Computed values

CdHgZn3Se5 (Imm2) by r2SCAN0 => computed smallest direct gap 2.227 eV
zincblende aluminum arsenide (#216), +0.75% uniaxial strain along [111] by r2SCAN+D3(BJ) => computed smallest direct gap 2.557 eV; vs lab value: unstrained AlAs (F-43m): smallest direct gap = 3.1 eV (0 K, at zone centre)
K2MgGeO4 (#216), on the lattice of K2MgSnO4 by HSE06@PBE => computed smallest direct gap 3.461 eV
lead titanate (PbTiO3) (#38) by PBE0 => computed smallest direct gap 4.197 eV
ScZnAlO4 (#160) by PW91 => computed smallest direct gap 3.338 eV
HfSSe (P3m1), -0.5% biaxial strain in the (0001) plane by PBE0@PBE => computed smallest direct gap 3.145 eV
Y2ScIn3N6 (#5), +2.4% uniaxial strain along [001] by HSEsol => computed smallest direct gap 2.198 eV
CaMg2Sb2 (#164), +1.5% biaxial strain in the (0001) plane, other dimensions held by HSE06@PBE => computed smallest direct gap 1.750 eV
rubidium niobate (RbNbO3) (#99), on the lattice of KNbO3 by GW (G0W0 from LDA) => computed smallest direct gap 3.742 eV
LiAgCl2 (#166), -0.8% uniaxial strain along [1-100] by PBE => computed smallest direct gap 3.038 eV
cristobalite-type germanium dioxide (#92), -1.6% biaxial strain in the (110) plane by HSE06@PBE => computed smallest direct gap 5.291 eV; vs lab value: unstrained GeO2 (rutile, P42/mnm): band gap = 4.6 eV
BeZnSe2 (#156), +4.5% shear strain between [0001] and [11-20] by r2SCAN => computed smallest direct gap 2.857 eV
manganese selenide (MnSe) (#194) by WC (remark: doubtful: the gap is so narrow that the bands may be crossed or inverted) => computed smallest direct gap 0.580 eV; vs lab value: MnSe (F-43m): band gap = 3.4 eV (film)
NaLaSn2O6 (#123), at 12 GPa by HSE06@PBE => computed smallest direct gap 4.436 eV
YGa5N6 (P-3m1) by HSE06 => computed smallest direct gap 2.038 eV
germanium monosulfide (GeS), nanosheet, -1% biaxial strain in its plane by HSE06@PBE => computed smallest direct gap 2.519 eV